Simulation summary

Within OFR2, Mo2 Nb1 (Cmcm) is found to have a volume of 16.1 Å³/atom.
ordered Na$_{1.5}$Li$_{0.5}$Te (P-4m2) was studied in HSE06, where its calculated smallest direct gap equals 3.032 eV.
Within PBEsol, Ag1 Al2 Pt1 Ti2 (P-6m2) (remark: without LO-TO splitting) is found to have a top optical phonon of 328 cm-1.
Within LDA, H6 Ir1 K1 Pb1 (P3m1) is found to have a volume of 11.9 Å³/atom.
Within r2SCAN+rVV10, Se6 Sn1 Ti2 (C2/m) (remark: doubtful: the gap is so narrow that the bands may be crossed or inverted) is found to have a calculated band gap of 0.10 eV.
Na1 P1 Sn1 (P6$_3$mc) was studied in rev-vdW-DF2, where its energy of formation equals -0.33 eV/atom.
Heusler NbCo$_2$Al (Fm-3m) was studied in WC, where its density of states within about 0.2 eV of the Fermi level equals 0.370 states/eV per atom, its mean Fermi velocity equals 3.015 10⁵ m/s, its spin polarisation near the Fermi level equals 48.16 % and its largest spin moment on one atom equals 0.941 μB. In experiments on it, the ordered moment is 0.67 μB (for Co).
As1 O4 Sb1 (I4$_1$/a) was studied in PBEsol (remark: without LO-TO splitting), where its top optical phonon equals 756 cm-1.
ordered Mg$_2$Si$_{0.5}$Ge$_{0.5}$O$_4$ (P3m1) was studied in LDA, where its mean electronic relative permittivity equals 2.982, its long-wavelength refractive index (mean over directions) equals 1.727 and its birefringence (extraordinary less ordinary index) equals 0.044.
Within PBEsol, In3 Ti4 W1 (P4/mmm) is found to have an energy of formation of -0.18 eV/atom.
Ac1 Br1 S1 (P4/nmm) (+2.4% [001] uniaxial strain) was studied in PET-MAD-S 1.6 (machine-learned potential), where its volume equals 31.8 Å³/atom.
Within HSE12+SOC, BaSrAuZn (R3m) is found to have a calculated band gap of 0.00 eV.
Au1 In1 Pd4 (C2/m) was studied in PBEsol, where its volume equals 15.7 Å³/atom.
CrHfAs2 (P-3m1) (+2% biaxial strain in the (0001) plane, other dimensions held) was studied in HSE06, where its net moment equals 0.00 μB/atom.
Cd1 Mg2 Se2 Te1 (P2$_1$) was studied in r2SCAN, where its static permittivity equals 7.9.
Within r2SCAN, Hg4 O1 Te3 (P3m1) is found to have a volume of 30.8 Å³/atom.
Mo1 S2 Te2 Ti1 (P3m1) (shear strain of +4.5% between the [11-20] and [0001] directions) was studied in rVV10, where its lowest optical phonon at the zone centre (negative if imaginary) equals 18.22 cm⁻¹.
YNi2 (Fd-3m) was studied in r2SCAN, where its density of states within about 0.2 eV of the Fermi level equals 0.498 states/eV per atom.
Cu2 Mg1 Sn1 (P4/mmm) was studied in PET-OMAD-S (machine-learned potential) (remark: without LO-TO splitting), where its top optical phonon equals 273 cm-1.
Within PBEsol+SOC, RbSnH (P21/m) is found to have an energy of formation of -0.22 eV/atom.
Within HSE06, ZnCdPb2P3As (P1) (remark: doubtful: it includes the strain energy of another functional's geometry) is found to have an energy of formation of -0.02 eV/atom.
Within r2SCAN, Sc2 Se3 (R-3c) (in the Sc$_2$S$_3$ lattice) is found to have a calculated band gap of 1.16 eV. As measured, unstrained Sc2 Se3 (Fddd) has a band gap of 2.13 eV.
Within HSEsol+SOC, Mo1 Pt1 Ru1 Ta1 (Ama2) is found to have a density of states within about 0.2 eV of the Fermi level of 0.606 states/eV per atom.
Ag3 Ta1 Zn2 (P4/mmm) was studied in HSE06, where its energy of formation equals 0.11 eV/atom.